Simulation summary

rock-salt LiH, biaxial ε∥ = -2%, (001) plane
functional: PBEsol
lowest optical phonon at the zone centre (negative if imaginary): 574.0 cm⁻¹
mean electronic relative permittivity: 4.795
long-wavelength refractive index (mean over directions): 2.190
birefringence (extraordinary less ordinary index): 0.055
lab value: unstrained LiH (Fm-3m): electronic permittivity = 3.61, refractive index = 1.9847 (at 589.2 nm, 298 K, prism refraction)

cubic SrTiO3 (Pm-3m, #221)
functional: PBEsol
remark: doubtful
lowest optical phonon at the zone centre (negative if imaginary): -79.45 cm⁻¹

Ni2CuSn (Amm2)
functional: PET-OMat-S (machine-learned potential)
lowest optical phonon at the zone centre (negative if imaginary): 79.63 cm⁻¹

Cu2In2S3Se (C2, #5), under uniaxial strain of -0.5% in the [010] direction
functional: PET-OMAD-S+D3(BJ) (machine-learned potential)
lowest optical phonon at the zone centre (negative if imaginary): 57.77 cm⁻¹

Ga8As7P (P3m1, #156), -2.4% (0001) biaxial strain, out-of-plane dimension fixed
functional: GFN1-xTB (tight binding)
lowest optical phonon at the zone centre (negative if imaginary): 25.00 cm⁻¹

Ba2RuNbO6 (Fm-3m)
functional: SevenNet-l3i5 (machine-learned potential)
lowest optical phonon at the zone centre (negative if imaginary): 106.9 cm⁻¹

beta-InSe, 2 GPa
functional: PBE+D3(BJ)
lowest optical phonon at the zone centre (negative if imaginary): 23.75 cm⁻¹

cubic perovskite CaSnO3 (Pm-3m, #221)
functional: PBEsol
lowest optical phonon at the zone centre (negative if imaginary): -140.7 cm⁻¹

B2AsSb (P3m1, #156)
functional: SevenNet-0 (machine-learned potential)
lowest optical phonon at the zone centre (negative if imaginary): 104.4 cm⁻¹

Zn2SeTe (P3m1)
functional: PBE
lowest optical phonon at the zone centre (negative if imaginary): 37.99 cm⁻¹

YI3, two-dimensional crystal
functional: PET-MAD-S 1.6 (machine-learned potential)
lowest optical phonon at the zone centre (negative if imaginary): 31.11 cm⁻¹

cubic CaF2, biaxial ε∥ = -0.5%, (111) plane
functional: LDA
lowest optical phonon at the zone centre (negative if imaginary): 275.0 cm⁻¹
mean electronic relative permittivity: 2.373
lab value: unstrained CaF2 (Fm-3m): electronic permittivity = 2.02 (295 K, infrared reflectivity)